compound	symmetry	system	theory	result	measured
NaSbSe2	Fd-3m	carriers: both	HSE06 with spin-orbit coupling where it matters, at 300 K	m*$_{DOS}$,e (HSE06) 1.34 m0; HSE06 density-of-states hole mass m$_{dh}$ 7.61 m0	-
rock-salt indium monoselenide	-	-	r2SCAN meta-GGA	rigidity modulus 13 GPa; modulus of elasticity 36 GPa	-
CoBe$_2$Si$_3$	No. 108	-	r2SCAN meta-GGA	magnetization M 0.00 μ_B/atom	-
SrZnOSe	No. 63	-	rev-vdW-DF2	volume 18.9 A^3/atom	-
periclase (magnesium oxide)	-	temperature: 300, grain: 20	r2SCAN meta-GGA	r2SCAN-BTE phonon thermal conductivity at room temperature, maximised over all directions 57.99 W/m·K; isotopically pure average lattice thermal conductivity at room temperature (r2SCAN, BTE) 66.09 W/m·K; fractional four-phonon contribution to the inverse lifetime of heat-carrying phonons at room temperature from Boltzmann transport theory at the r2SCAN level 10.4 %; mean free path above which phonons carry half of the heat at room temperature (Boltzmann transport, r²SCAN) 43.1 nm; a-axis lattice thermal conductivity at room temperature (r2SCAN, phonon BTE) 57.99 W/m·K; lattice thermal conductivity along the b axis at room temperature (BTE, r2SCAN) 57.99 W/m·K	thermal conductivity = 37.7 W/(m K) (298 K)
HfZr$_2$N$_4$	No. 74	-	r2SCAN meta-GGA	enthalpy of formation -1.80 eV per atom	-
CdI2-type hafnium disulfide	-	-	MPB, on r²SCAN+rVV10 with the gap of HSE06	min. pitch of two adjacent waveguides operating at 1310 nm 1095 nm	-
rhombohedral KNbO3	R3m	-	r²SCANh	magnetization M 0.00 μ_B/atom	-
Sr$_2$MnO$_4$	No. 139	-	PBEsol+U	low-frequency dielectric constant 22.2	-
pyrophanite (manganese titanate)	No. 148	-	r²SCAN+U	bulk modulus 176 GPa	bulk modulus = 170 GPa
PbLuCuSe3	Pnma	temperature: 300	Boltzmann equation in r²SCAN	average phonon linewidth-to-frequency ratio at room temperature from the Boltzmann transport equation with r2SCAN 8.97 %	-
BiSbTe$_3$	No. 160	temperature: 300	Boltzmann equation in r²SCAN+rVV10	orientation-averaged phonon thermal conductivity at room temperature from r²SCAN Boltzmann transport calculations 1.43 W/m·K; lowest directional κ$_L$ at room temperature (r2SCAN, phonon BTE) 0.66 W/m·K; ratio of maximum to minimum directional lattice thermal conductivity at room temperature from the Boltzmann transport equation with the r2SCAN functional 2.75; average phonon linewidth-to-frequency ratio at room temperature from the Boltzmann transport equation with r2SCAN 2.80 %; r2SCAN BTE coherent share of κ$_{lat}$ at room temperature 8.00 %	BiSbTe3 (R-3m): thermal conductivity = 1 W/(m K) (lattice part, p-type)